Relaxed structures from a DFT study of Na on Ge's site in GeSi (F-43m)

They can include metastable forms and reference structures, such as a clean host or a free molecule. Learned potentials proposed many of the starting structures, and made any amorphous part.

A periodic cell (Ge63NaSi64, atomic moments summing to 0.4 μB), relaxed in r2SCAN:
128
Lattice="-11.0936 0 11.0936 0 11.0936 11.0936 -11.0936 11.0936 0" pbc="T T T"
Ge -2.826 2.809 0.031
Ge -2.781 5.534 2.768
Ge -11.085 8.317 2.778
Ge -5.549 8.309 2.78
Ge -8.332 11.063 2.778
Ge -11.091 13.834 2.769
Si -4.163 4.149 4.161
Si -6.939 6.922 4.163
Si -9.701 9.683 4.182
Si -12.493 12.476 4.171
Ge -5.551 5.536 5.548
Ge -0.01 5.539 5.538
Ge -2.781 8.31 5.538
Ge -11.097 11.085 5.545
Ge -5.58 11.092 5.526
Ge -8.331 13.86 5.539
Ge -8.318 8.3 5.565
Ge -13.872 13.864 5.557
Si -6.938 4.147 6.935
Si -9.714 6.918 6.936
Si -4.163 6.927 6.934
Si -12.484 9.703 6.934
Si -6.936 9.701 6.933
Si -15.263 12.476 6.936
Si -9.713 12.474 6.932
Si -12.485 15.253 6.937
Ge -11.029 2.8 8.273
Ge -8.323 5.533 8.323
Ge -2.777 5.547 8.325
Ge -11.099 8.312 8.318
Ge -5.549 8.313 8.322
Ge -2.819 11.022 8.27
Ge -13.874 11.088 8.318
Ge -8.326 11.088 8.317
Ge -16.649 13.857 8.328
Ge -11.098 13.861 8.318
Ge -5.55 13.868 8.32
Ge -8.329 16.637 8.315
Ge -11.089 19.401 8.318
Si -9.697 4.154 9.728
Si -12.49 6.932 9.703
Si -6.94 6.927 9.703
Si -15.26 9.704 9.707
Si -9.714 9.702 9.703
Si -4.168 9.686 9.726
Si -18.041 12.469 9.71
Si -12.489 12.477 9.704
Si -6.942 12.48 9.699
Si -9.713 15.249 9.705
Si -15.261 15.251 9.706
Si -12.484 18.03 9.712
Ge -11.105 5.543 11.088
Ge -5.555 5.541 11.091
Ge -13.878 8.313 11.092
Ge -8.328 8.314 11.087
Ge -16.651 11.083 11.094
Ge -11.102 11.09 11.09
Ge -5.558 11.091 11.087
Ge -19.461 13.805 11.116
Ge -13.876 13.862 11.092
Ge -8.323 13.864 11.091
Ge -11.097 16.637 11.092
Ge -5.587 16.667 11.096
Ge -13.824 19.446 11.117
Ge -8.326 19.406 11.105
Si -12.471 4.15 12.486
Si -15.265 6.927 12.48
Si -9.713 6.927 12.475
Si -18.028 9.693 12.487
Si -12.489 9.701 12.475
Si -6.941 9.699 12.475
Si -20.847 12.384 12.507
Si -15.263 12.473 12.475
Si -9.713 12.478 12.475
Si -4.166 12.454 12.488
Si -18.048 15.234 12.474
Si -12.486 15.25 12.475
Si -6.94 15.253 12.481
Si -15.25 18.032 12.476
Si -9.711 18.015 12.486
Si -12.413 20.83 12.515
Ge -8.331 5.532 13.859
Ge -11.103 8.312 13.859
Ge -5.549 8.316 13.86
Ge -13.878 11.085 13.862
Ge -8.327 11.089 13.86
Ge -16.654 13.859 13.858
Ge -11.098 13.865 13.863
Ge -5.547 13.861 13.859
Ge -13.872 16.642 13.859
Ge -8.327 16.627 13.872
Ge -13.856 22.167 13.869
Si -12.49 6.926 15.244
Si -9.713 9.699 15.244
Si -18.048 12.476 15.239
Si -12.492 12.479 15.24
Si -6.939 12.479 15.243
Si -20.812 15.245 15.249
Si -15.262 15.249 15.245
Si -18.032 18.016 15.245
Si -12.49 18.032 15.245
Si -15.267 9.705 15.255
Si -9.72 15.254 15.257
Si -15.264 20.794 15.253
Ge -8.326 8.312 16.631
Ge -11.103 11.09 16.623
Ge -5.551 11.095 16.632
Ge -13.875 13.861 16.632
Ge -8.323 13.862 16.631
Ge -16.642 16.638 16.638
Ge -11.107 16.657 16.625
Ge -13.872 19.414 16.636
Si -12.47 9.683 18.007
Si -15.275 12.475 18.008
Si -9.692 12.454 18.006
Si -18.034 15.247 18.022
Si -12.487 15.255 18.013
Si -20.803 18.015 18.013
Si -15.253 18.023 18.029
Si -18.023 20.788 18.01
Ge -13.876 16.629 19.418
Ge -16.646 19.412 19.41
Ge -19.407 22.167 19.406
Si -13.166 13.155 20.085
Si -15.3 15.286 20.818
Si -18.048 18.037 20.793
Si -20.753 20.75 20.773
Na -11.593 11.574 21.609

A periodic cell (Ge63NaSi64, charge -2, atomic moments summing to 0.5 μB), relaxed in r2SCAN:
128
Lattice="-11.0936 0 11.0936 0 11.0936 11.0936 -11.0936 11.0936 0" pbc="T T T"
Ge -11.081 8.33 2.805
Ge -13.844 11.106 2.785
Si -9.647 9.778 4.083
Si -12.413 12.524 4.098
Si -4.159 4.17 4.153
Si -6.942 6.95 4.153
Ge -2.759 2.771 5.519
Ge -5.557 5.552 5.536
Ge -8.348 8.346 5.513
Ge -11.091 11.083 5.503
Si -6.941 4.171 6.935
Si -9.705 6.947 6.921
Si -4.169 6.945 6.925
Si -12.48 9.716 6.914
Si -6.947 9.717 6.904
Si -15.258 12.488 6.929
Si -9.718 12.484 6.901
Si -12.486 15.258 6.92
Ge -5.576 2.771 8.333
Ge -2.786 5.545 8.31
Ge -8.332 5.557 8.318
Ge -11.106 8.32 8.308
Ge -5.559 8.339 8.305
Ge -19.403 11.103 8.341
Ge -13.878 11.087 8.309
Ge -8.333 11.098 8.301
Ge -11.1 13.86 8.305
Ge -8.309 16.616 8.312
Ge -11.075 2.788 8.358
Si -9.656 4.146 9.747
Si -12.481 6.93 9.706
Si -6.936 6.944 9.696
Si -15.274 9.716 9.707
Si -9.713 9.71 9.692
Si -4.178 9.725 9.698
Si -12.492 12.483 9.695
Si -6.943 12.48 9.696
Si -9.716 15.247 9.699
Si -15.269 15.256 9.702
Si -12.483 18.006 9.706
Na -1.317 9.784 9.779
Si -18.089 12.52 9.771
Ge -13.828 2.788 11.113
Ge -11.1 5.531 11.088
Ge -5.59 5.52 11.091
Ge -19.383 8.33 11.105
Ge -13.88 8.319 11.082
Ge -8.331 8.322 11.087
Ge -16.683 11.084 11.098
Ge -11.105 11.089 11.082
Ge -5.551 11.107 11.099
Ge -13.882 13.861 11.088
Ge -8.324 13.865 11.09
Ge -11.088 16.636 11.1
Ge -13.92 19.368 11.203
Ge -19.61 13.728 11.251
Si -21.887 11.316 11.383
Si -18.101 15.203 12.435
Si -12.435 4.142 12.534
Si -15.266 6.946 12.482
Si -9.713 6.928 12.474
Si -12.495 9.71 12.474
Si -6.941 9.71 12.473
Si -18.106 9.78 12.54
Si -15.287 12.485 12.47
Si -9.717 12.478 12.47
Si -4.14 12.486 12.479
Si -12.489 15.247 12.472
Si -6.936 15.255 12.476
Si -15.315 17.972 12.517
Si -9.708 18.047 12.479
Si -12.391 20.874 12.506
Ge -19.746 11.321 13.54
Ge -22.017 13.726 13.673
Ge -16.677 8.346 13.839
Ge -8.331 5.529 13.858
Ge -13.867 5.555 13.855
Ge -11.101 8.322 13.857
Ge -5.56 8.326 13.878
Ge -13.887 11.099 13.854
Ge -8.325 11.096 13.862
Ge -16.704 13.845 13.856
Ge -11.097 13.865 13.863
Ge -5.545 13.865 13.862
Ge -13.876 16.616 13.879
Ge -8.325 16.642 13.862
Si -18.167 12.396 15.115
Si -15.285 9.718 15.239
Si -9.714 9.71 15.247
Si -12.492 12.48 15.245
Si -20.848 15.206 15.185
Si -15.29 15.227 15.231
Si -18.039 18.017 15.242
Si -12.492 6.944 15.251
Si -6.937 12.485 15.25
Si -9.711 15.256 15.251
Si -12.483 18.019 15.25
Si -15.247 20.808 15.25
Ge -11.097 5.521 16.6
Ge -13.884 8.339 16.627
Ge -8.31 8.325 16.628
Ge -16.719 11.123 16.563
Ge -11.089 11.107 16.636
Ge -5.549 11.094 16.637
Ge -19.426 13.846 16.579
Ge -13.877 13.877 16.625
Ge -8.325 13.866 16.641
Ge -16.65 16.628 16.632
Ge -11.099 16.634 16.646
Ge -13.872 19.406 16.638
Si -15.333 12.507 17.948
Si -12.49 9.724 18.008
Si -9.708 12.487 18.047
Si -18.05 15.227 17.993
Si -12.476 15.236 18.038
Si -20.766 17.972 17.967
Si -15.26 18.015 18.02
Si -18.03 20.807 18.033
Ge -13.915 11.242 19.365
Ge -16.655 13.877 19.405
Ge -13.869 16.631 19.412
Ge -22.081 19.366 19.36
Ge -16.643 19.406 19.408
Si -15.242 15.236 20.805
Si -18.03 18.02 20.797
Si -12.357 12.483 20.923
Si -20.777 20.869 20.884
Ge -16.635 16.634 22.181

A periodic cell (Ge26NaSi27, charge -2, atomic moments summing to 0.5 μB), relaxed in r2SCAN with forces of up to 0.14 eV/Å left:
54
Lattice="-8.3202 0 8.3202 0 8.3202 8.3202 -8.3202 8.3202 0" pbc="T T T"
Ge -2.736 0.156 2.744
Ge -5.529 2.832 2.749
Ge -8.288 5.516 2.822
Si -4.135 4.237 4.132
Si -6.908 7.001 4.11
Si -9.651 9.806 4.135
Ge -2.751 2.834 5.526
Ge -11.056 5.534 5.547
Ge -5.537 5.604 5.532
Ge -8.312 8.354 5.518
Ge -8.312 2.713 5.599
Si -6.902 4.172 6.904
Si -9.689 6.96 6.92
Si -4.112 6.997 6.905
Si -12.473 9.745 6.89
Si -6.908 9.745 6.912
Si -9.666 12.539 6.906
Ge -11.007 2.774 8.247
Ge -2.821 5.508 8.282
Ge -13.854 5.608 8.277
Ge -8.294 5.557 8.3
Ge -11.086 8.354 8.292
Ge -5.515 8.351 8.312
Ge -13.918 11.029 8.313
Ge -8.304 11.126 8.305
Na -8.849 15.801 8.851
Si -15.447 9.579 9.471
Si -9.699 4.19 9.699
Si -12.498 7.005 9.702
Si -6.91 6.957 9.694
Si -9.692 9.732 9.697
Si -4.132 9.8 9.656
Si -12.517 12.421 9.661
Si -6.911 12.542 9.67
Si -10.525 14.511 10.522
Ge -8.247 2.783 11.013
Ge -13.921 8.457 11.011
Ge -5.532 5.533 11.063
Ge -11.067 5.626 11.065
Ge -8.287 8.351 11.089
Ge -11.092 11.095 11.098
Si -12.358 15.216 12.368
Si -9.703 7.004 12.496
Si -12.464 9.689 12.473
Si -6.888 9.745 12.476
Si -9.657 12.424 12.524
Si -15.252 12.503 12.453
Ge -13.834 11.129 13.839
Ge -13.797 16.632 13.801
Ge -8.277 5.609 13.851
Ge -11.006 8.454 13.925
Si -15.215 15.363 15.213
Si -12.449 12.5 15.26
Si -9.46 9.577 15.446

A periodic cell (Ge63NaSi64, charge -2, atomic moments summing to 0.5 μB), relaxed in r2SCAN:
128
Lattice="-11.0936 0 11.0936 0 11.0936 11.0936 -11.0936 11.0936 0" pbc="T T T"
Ge -2.78 0.095 2.783
Ge -2.762 5.525 2.764
Ge -11.054 8.284 2.812
Ge -5.551 8.319 2.767
Si -9.684 9.732 4.144
Si -4.16 4.157 4.16
Si -6.937 6.934 4.16
Si -12.441 12.519 4.152
Ge -5.548 5.543 5.548
Ge -8.33 8.319 5.544
Ge -11.098 11.084 5.541
Ge -13.858 13.863 5.546
Ge -11.089 16.628 5.545
Ge -2.766 8.32 5.552
Ge -5.55 11.095 5.551
Si -6.935 4.159 6.936
Si -9.71 6.918 6.928
Si -4.159 6.934 6.936
Si -12.483 9.698 6.937
Si -6.934 9.698 6.933
Si -15.258 12.471 6.921
Si -9.706 12.475 6.927
Si -12.483 15.254 6.938
Ge -8.324 0.02 8.328
Ge -8.328 5.538 8.329
Ge -11.093 8.305 8.32
Ge -5.545 8.319 8.329
Ge -13.87 11.088 8.317
Ge -8.321 11.086 8.322
Ge -16.631 13.859 8.314
Ge -11.092 13.858 8.32
Ge -5.54 13.861 8.32
Ge -13.864 16.641 8.328
Ge -8.32 16.641 8.322
Si -9.707 4.132 9.708
Si -12.479 6.918 9.709
Si -6.927 6.918 9.71
Si -15.256 9.705 9.71
Si -9.708 9.697 9.709
Si -4.145 9.73 9.684
Si -18.029 12.497 9.715
Si -12.484 12.477 9.708
Si -6.926 12.473 9.708
Si -15.261 15.252 9.706
Si -9.708 15.253 9.709
Si -12.46 18.038 9.692
Ge -11.094 5.522 11.097
Ge -19.414 8.344 11.074
Ge -13.868 8.307 11.093
Ge -8.317 8.306 11.094
Ge -2.814 8.278 11.053
Ge -16.647 11.089 11.096
Ge -11.096 11.085 11.097
Ge -5.54 11.082 11.1
Ge -19.468 13.805 11.127
Ge -13.871 13.863 11.094
Ge -8.319 13.858 11.094
Ge -16.671 16.59 11.109
Ge -11.096 16.639 11.097
Ge -5.544 16.628 11.09
Na -11.641 21.44 11.637
Si -20.91 12.324 12.337
Si -4.152 12.517 12.444
Si -12.475 4.119 12.476
Si -15.254 6.923 12.485
Si -9.708 6.921 12.48
Si -18.044 9.725 12.497
Si -12.485 9.699 12.485
Si -6.933 9.696 12.486
Si -15.26 12.481 12.485
Si -9.707 12.476 12.485
Si -18.068 15.21 12.471
Si -12.485 15.248 12.486
Si -6.938 15.255 12.483
Si -15.275 17.993 12.46
Si -9.693 18.039 12.461
Si -13.3 20.022 13.3
Ge -19.437 11.165 13.838
Ge -22.118 13.82 13.81
Ge -11.092 8.308 13.87
Ge -13.87 11.089 13.872
Ge -8.316 11.088 13.871
Ge -16.652 13.862 13.875
Ge -11.092 13.863 13.873
Ge -5.546 13.863 13.859
Ge -19.413 16.627 13.871
Ge -13.869 16.636 13.873
Ge -8.329 16.641 13.864
Ge -16.633 19.397 13.865
Si -20.809 15.239 15.24
Si -15.214 20.794 15.22
Si -12.484 6.924 15.255
Si -15.259 9.702 15.26
Si -9.709 9.705 15.258
Si -18.024 12.463 15.258
Si -12.483 12.48 15.262
Si -6.92 12.471 15.26
Si -15.251 15.245 15.255
Si -9.706 15.253 15.264
Si -18.031 18.028 15.251
Si -12.458 17.999 15.276
Ge -19.411 13.862 16.634
Ge -8.314 13.859 16.634
Ge -16.64 16.638 16.641
Ge -19.414 19.409 16.646
Ge -13.862 19.398 16.642
Ge -16.638 22.156 16.641
Ge -11.094 11.088 16.651
Ge -13.872 13.859 16.656
Ge -11.11 16.594 16.67
Si -12.496 9.725 18.047
Si -15.255 12.46 18.03
Si -9.714 12.497 18.034
Si -18.028 15.249 18.029
Si -20.806 18.025 18.024
Si -15.25 18.026 18.034
Si -18.039 20.807 18.04
Si -12.469 15.212 18.067
Ge -11.072 8.345 19.417
Ge -13.834 11.166 19.444
Ge -13.87 16.622 19.416
Ge -16.645 19.409 19.415
Ge -11.127 13.809 19.467
Si -15.241 15.237 20.813
Si -18.022 18.025 20.808
Si -20.786 20.842 20.791
Si -12.332 12.33 20.913
Ge -13.81 13.82 22.118

A periodic cell (Ge26NaSi27, charge -2, atomic moments summing to 0.5 μB), relaxed in r2SCAN with forces of up to 0.17 eV/Å left:
54
Lattice="-8.3202 0 8.3202 0 8.3202 8.3202 -8.3202 8.3202 0" pbc="T T T"
Ge -0.07 2.789 2.764
Ge -5.535 8.26 2.773
Si -4.212 4.16 4.103
Si -6.986 6.907 4.098
Si -9.766 9.694 4.111
Ge -2.81 2.776 5.494
Ge -5.589 5.548 5.507
Ge -8.354 8.313 5.5
Ge -5.572 11.071 5.511
Si -6.978 4.127 6.863
Si -9.737 6.911 6.888
Si -4.16 6.928 6.877
Si -12.51 9.696 6.865
Si -6.961 9.699 6.905
Si -9.741 12.507 6.883
Ge -5.521 2.806 8.245
Ge -8.347 5.511 8.281
Ge -2.74 5.59 8.299
Ge -11.123 8.31 8.276
Ge -5.564 8.294 8.279
Ge -8.357 11.096 8.273
Na -15.948 8.95 8.895
Si -9.61 15.356 9.53
Si -9.768 4.13 9.649
Si -12.521 6.908 9.648
Si -12.468 12.494 9.649
Si -6.96 6.917 9.671
Si -9.722 9.699 9.671
Si -4.177 9.717 9.652
Si -6.969 12.494 9.668
Si -14.436 10.526 10.511
Ge -11.121 5.543 11.048
Ge -2.775 8.29 10.999
Ge -5.598 11.072 11.042
Ge -8.407 13.879 11.01
Ge -5.564 5.524 11.056
Ge -8.352 8.293 11.071
Ge -11.113 11.076 11.059
Si -15.29 12.471 12.449
Si -9.71 12.462 12.441
Si -12.503 15.251 12.432
Si -9.755 6.931 12.476
Si -12.485 9.677 12.461
Si -6.985 9.715 12.463
Ge -5.615 8.29 13.846
Ge -11.128 13.833 13.814
Ge -8.324 5.565 13.861
Ge -11.077 8.366 13.88
Ge -8.43 11.03 13.863
Si -12.504 12.459 15.225
Si -15.369 15.289 15.296
Si -9.61 9.539 15.362
Ge -11.099 11.034 16.53
Ge -13.919 13.859 16.558

A periodic cell (Ge63NaSi64, charge -2, atomic moments summing to 0.5 μB), relaxed in r2SCAN:
128
Lattice="-11.0936 0 11.0936 0 11.0936 11.0936 -11.0936 11.0936 0" pbc="T T T"
Ge -0.061 2.802 2.793
Ge -8.301 11.039 2.792
Si -9.732 9.682 4.142
Si -12.506 12.463 4.143
Si -4.164 4.162 4.154
Si -6.939 6.938 4.154
Ge -5.541 0.008 5.545
Ge -2.77 2.772 5.537
Ge -11.094 5.551 5.549
Ge -5.547 5.553 5.546
Ge -8.321 8.334 5.541
Ge -11.092 11.098 5.534
Ge -8.328 13.86 5.537
Si -6.939 4.163 6.93
Si -9.696 6.94 6.928
Si -4.16 6.944 6.933
Si -12.48 9.71 6.922
Si -6.92 9.721 6.923
Si -15.25 12.495 6.933
Si -9.709 12.485 6.934
Si -12.478 15.269 6.922
Ge -5.553 2.771 8.321
Ge -8.324 5.548 8.325
Ge -2.779 5.538 8.312
Ge -11.096 8.318 8.315
Ge -5.55 8.331 8.322
Ge -13.868 11.092 8.315
Ge -8.318 11.095 8.316
Ge -11.1 13.871 8.314
Si -9.735 4.147 9.673
Si -12.48 6.928 9.706
Si -6.92 6.932 9.709
Si -15.261 9.71 9.706
Si -9.704 9.705 9.701
Si -4.138 9.715 9.692
Si -18.039 12.466 9.683
Si -12.483 12.484 9.701
Si -6.927 12.48 9.707
Si -15.26 15.268 9.706
Si -9.716 15.263 9.704
Si -12.494 18.032 9.693
Ge -8.286 2.814 11.039
Ge -16.637 5.548 11.091
Ge -11.092 5.534 11.093
Ge -13.87 8.318 11.091
Ge -8.319 8.316 11.091
Ge -16.647 11.099 11.094
Ge -11.095 11.092 11.091
Ge -5.527 11.094 11.088
Ge -13.869 13.871 11.087
Ge -8.322 13.871 11.086
Ge -16.597 16.675 11.109
Ge -11.095 16.659 11.091
Ge -13.829 19.452 11.102
Na -21.521 11.706 11.684
Si -12.515 4.149 12.448
Si -12.357 20.855 12.356
Si -15.257 6.938 12.488
Si -9.71 6.935 12.477
Si -18.039 9.684 12.454
Si -12.482 9.705 12.483
Si -6.928 9.714 12.467
Si -15.248 12.486 12.478
Si -9.707 12.484 12.478
Si -4.133 12.492 12.463
Si -18.011 15.272 12.459
Si -12.481 15.264 12.471
Si -6.931 15.257 12.478
Si -9.706 18.042 12.485
Si -15.219 18.065 12.474
Si -19.989 13.298 13.295
Ge -11.145 19.415 13.84
Ge -13.822 22.151 13.797
Ge -13.863 5.546 13.861
Ge -8.326 5.539 13.858
Ge -16.644 8.331 13.864
Ge -11.096 8.315 13.869
Ge -5.545 8.326 13.863
Ge -13.868 11.094 13.869
Ge -8.321 11.088 13.864
Ge -16.647 13.862 13.858
Ge -11.099 13.871 13.864
Ge -5.541 13.858 13.855
Ge -13.867 16.647 13.869
Ge -8.326 16.639 13.86
Si -15.253 15.246 15.247
Si -18.036 18.029 15.243
Si -15.242 20.811 15.231
Si -12.478 6.93 15.266
Si -15.261 9.719 15.265
Si -9.717 9.714 15.257
Si -18.028 12.462 15.251
Si -12.478 12.481 15.26
Si -6.937 12.485 15.252
Si -20.819 15.257 15.252
Si -9.709 15.258 15.256
Si -12.471 18.02 15.258
Ge -13.863 8.33 16.637
Ge -8.321 8.326 16.642
Ge -8.333 13.859 16.648
Ge -16.645 16.639 16.633
Ge -13.869 19.412 16.627
Ge -16.614 11.128 16.662
Ge -11.096 11.094 16.657
Ge -13.863 13.872 16.652
Ge -22.166 16.666 16.668
Si -12.493 9.717 18.046
Si -18.032 15.245 18.023
Si -12.462 15.259 18.028
Si -15.254 18.028 18.023
Si -20.805 18.054 18.049
Si -18.039 20.811 18.032
Si -15.223 12.471 18.055
Si -9.726 12.492 18.055
Ge -11.089 8.343 19.433
Ge -11.173 13.831 19.438
Ge -16.63 13.869 19.413
Ge -19.411 16.644 19.411
Ge -13.87 16.633 19.409
Ge -16.648 19.412 19.41
Ge -19.472 22.154 19.45
Ge -13.827 11.14 19.454
Si -15.254 15.258 20.812
Si -18.018 18.016 20.805
Si -12.371 12.356 20.921
Si -20.891 20.815 20.885
Ge -13.851 13.836 22.109
Ge -19.43 19.404 22.143

A periodic cell (Ge26NaSi27, charge +1), relaxed in r2SCAN with forces of up to 0.20 eV/Å left:
54
Lattice="-8.3202 0 8.3202 0 8.3202 8.3202 -8.3202 8.3202 0" pbc="T T T"
Ge -2.733 2.755 0.158
Ge -5.639 8.265 2.649
Ge -5.524 2.771 2.826
Ge -8.261 5.524 2.75
Ge -11.07 8.345 2.821
Ge -8.315 11.07 2.764
Si -4.136 4.177 4.188
Si -6.922 6.919 4.159
Si -9.69 9.73 4.203
Ge -8.263 2.832 5.52
Ge -11.043 5.558 5.534
Ge -8.298 8.314 5.546
Ge -5.522 5.564 5.561
Ge -13.838 8.33 5.56
Ge -11.082 11.114 5.577
Si -6.924 4.196 6.943
Si -9.692 6.954 6.933
Si -4.165 6.991 6.928
Si -6.937 9.724 6.926
Si -9.686 12.5 6.946
Si -12.46 9.711 6.95
Ge -5.588 2.741 8.302
Ge -8.316 5.57 8.323
Ge -2.757 5.597 8.289
Ge -11.086 8.31 8.327
Ge -5.552 8.352 8.324
Ge -8.31 11.101 8.324
Ge -5.456 13.761 8.313
Si -15.363 9.627 9.631
Si -9.674 4.205 9.749
Si -12.464 6.898 9.688
Si -6.937 6.964 9.703
Si -9.712 9.722 9.695
Si -6.888 12.447 9.704
Si -12.505 12.489 9.695
Si -4.171 9.687 9.761
Si -9.716 15.19 9.824
Ge -11.076 5.571 11.132
Ge -5.556 5.567 11.073
Ge -8.321 8.349 11.085
Ge -11.126 11.088 11.064
Si -12.605 9.671 12.337
Si -9.702 6.992 12.489
Si -6.926 9.692 12.495
Si -15.247 12.495 12.462
Si -9.715 12.461 12.457
Si -12.472 15.216 12.484
Ge -11.201 8.374 13.768
Ge -13.886 11.069 13.817
Ge -8.329 5.572 13.861
Si -10.468 10.528 14.544
Si -12.323 12.326 15.153
Si -15.065 15.076 15.222
Na -8.89 8.645 15.865

A periodic cell (Ge63NaSi64, charge +1), relaxed in r2SCAN:
128
Lattice="-11.0936 0 11.0936 0 11.0936 11.0936 -11.0936 11.0936 0" pbc="T T T"
Ge -8.277 8.272 0.035
Ge -2.785 2.771 0.118
Ge -8.294 5.516 2.776
Ge -2.778 5.539 2.782
Ge -11.043 8.301 2.788
Ge -5.535 8.287 2.77
Ge -13.854 11.094 2.794
Ge -8.336 11.074 2.759
Ge -11.079 13.833 2.777
Si -4.16 4.145 4.163
Si -6.925 6.917 4.163
Si -9.685 9.697 4.188
Si -12.476 12.478 4.186
Ge -0.018 5.525 5.535
Ge -2.781 8.31 5.544
Ge -5.58 11.074 5.492
Ge -8.322 13.846 5.544
Ge -5.545 5.528 5.55
Ge -13.856 8.31 5.551
Ge -8.305 8.296 5.559
Ge -11.089 11.079 5.556
Ge -13.877 13.856 5.559
Si -6.937 4.146 6.935
Si -9.706 6.919 6.928
Si -4.16 6.923 6.933
Si -12.475 9.696 6.942
Si -6.927 9.7 6.923
Si -15.26 12.465 6.941
Si -9.704 12.468 6.941
Si -12.483 15.24 6.938
Ge -11.073 2.823 8.264
Ge -8.323 5.531 8.32
Ge -11.087 8.302 8.318
Ge -5.547 8.308 8.313
Ge -0.008 8.295 8.3
Ge -13.866 11.08 8.32
Ge -8.315 11.074 8.316
Ge -2.837 11.061 8.257
Ge -5.548 13.837 8.306
Ge -16.649 13.853 8.322
Ge -11.095 13.854 8.32
Ge -13.873 16.626 8.317
Ge -8.324 16.627 8.31
Si -9.708 4.149 9.716
Si -12.483 6.925 9.697
Si -6.939 6.927 9.699
Si -15.249 9.693 9.704
Si -9.706 9.695 9.7
Si -4.169 9.698 9.707
Si -18.03 12.466 9.716
Si -12.48 12.469 9.704
Si -6.941 12.471 9.699
Si -15.255 15.237 9.704
Si -9.702 15.237 9.702
Si -12.476 18.004 9.704
Ge -11.099 5.541 11.088
Ge -5.554 5.533 11.075
Ge -13.867 8.301 11.089
Ge -8.325 8.306 11.088
Ge -16.638 11.074 11.09
Ge -11.091 11.08 11.086
Ge -5.554 11.085 11.088
Ge -19.462 13.807 11.103
Ge -13.867 13.853 11.088
Ge -8.316 13.855 11.092
Ge -11.086 16.622 11.089
Ge -13.841 19.424 11.082
Si -12.453 4.167 12.514
Si -15.254 6.908 12.464
Si -9.711 6.923 12.474
Si -18.007 9.694 12.494
Si -12.482 9.697 12.467
Si -6.94 9.697 12.469
Si -20.856 12.38 12.483
Si -4.185 12.447 12.514
Si -15.251 12.465 12.471
Si -9.708 12.471 12.469
Si -18.044 15.228 12.471
Si -12.476 15.236 12.472
Si -6.919 15.239 12.467
Si -15.259 18.013 12.479
Si -9.69 17.984 12.488
Si -12.484 20.729 12.578
Ge -16.647 13.849 13.847
Ge -13.861 16.631 13.85
Ge -8.327 5.527 13.854
Ge -11.103 8.306 13.854
Ge -5.551 8.312 13.854
Ge -13.867 11.076 13.856
Ge -8.325 11.081 13.854
Ge -11.088 13.852 13.859
Ge -5.558 13.854 13.882
Si -15.256 9.692 15.237
Si -9.715 9.696 15.232
Si -18.044 12.469 15.228
Si -12.486 12.473 15.234
Si -6.953 12.469 15.247
Si -15.257 15.238 15.237
Si -9.699 15.239 15.24
Si -18.025 18.003 15.243
Si -12.487 18.024 15.237
Si -12.485 6.931 15.251
Si -20.792 15.239 15.257
Si -15.26 20.764 15.262
Ge -8.329 8.306 16.616
Ge -11.097 11.084 16.618
Ge -5.552 11.099 16.631
Ge -13.866 13.855 16.625
Ge -8.324 13.854 16.642
Ge -16.635 16.625 16.633
Ge -11.075 16.658 16.592
Si -12.474 9.701 18.008
Si -15.298 12.459 17.964
Si -9.717 12.462 18.014
Si -18.023 15.238 18.019
Si -12.467 15.284 17.961
Si -20.793 17.997 17.995
Si -15.252 18.011 18.025
Si -18.028 20.769 18.005
Ge -8.32 11.094 19.408
Ge -13.848 16.623 19.397
Ge -16.64 19.408 19.408
Si -13.199 13.179 20.147
Si -20.666 20.637 20.73
Si -15.209 15.194 20.775
Si -18.006 17.992 20.78
Na -11.591 11.443 21.546
Ge -16.627 16.611 22.16

A periodic cell (Ge26NaSi27, charge +1), relaxed in r2SCAN with forces of up to 0.16 eV/Å left:
54
Lattice="-8.3202 0 8.3202 0 8.3202 8.3202 -8.3202 8.3202 0" pbc="T T T"
Ge -2.847 0.117 2.825
Ge -5.56 2.838 2.764
Ge -8.317 5.525 2.844
Si -6.943 7.01 4.137
Si -4.172 4.23 4.152
Si -9.707 9.762 4.185
Ge -5.496 0.115 5.477
Ge -2.787 2.841 5.541
Ge -5.544 5.626 5.525
Ge -8.34 8.345 5.545
Ge -8.3 2.755 5.612
Ge -11.075 5.534 5.566
Si -6.924 4.234 6.899
Si -9.713 6.961 6.93
Si -4.159 7.016 6.922
Si -6.945 9.736 6.918
Si -12.46 9.758 6.941
Si -9.696 12.511 6.946
Ge -11.028 2.751 8.341
Ge -5.624 2.766 8.275
Ge -13.799 5.523 8.327
Ge -2.853 5.542 8.295
Ge -8.333 5.568 8.309
Ge -11.097 8.344 8.305
Ge -5.572 8.349 8.315
Ge -8.335 11.102 8.31
Na -8.287 15.623 8.336
Si -15.487 9.688 9.479
Si -9.744 4.234 9.718
Si -12.506 7.01 9.7
Si -6.953 6.96 9.688
Si -9.723 9.733 9.7
Si -4.204 9.759 9.681
Si -12.546 12.426 9.711
Si -6.967 12.507 9.675
Si -10.131 14.941 10.124
Ge -8.368 2.766 11.017
Ge -13.977 8.433 10.986
Ge -5.587 5.545 11.056
Ge -11.119 5.624 11.099
Ge -8.325 8.345 11.073
Ge -11.116 11.09 11.099
Si -6.96 9.756 12.44
Si -15.254 12.424 12.415
Si -9.72 7.013 12.484
Si -12.488 9.677 12.473
Si -9.72 12.416 12.534
Si -12.488 15.188 12.473
Ge -8.345 5.537 13.785
Ge -13.864 11.088 13.844
Ge -10.998 8.432 13.964
Si -14.828 14.923 14.815
Si -12.427 12.413 15.239
Si -9.468 9.663 15.487
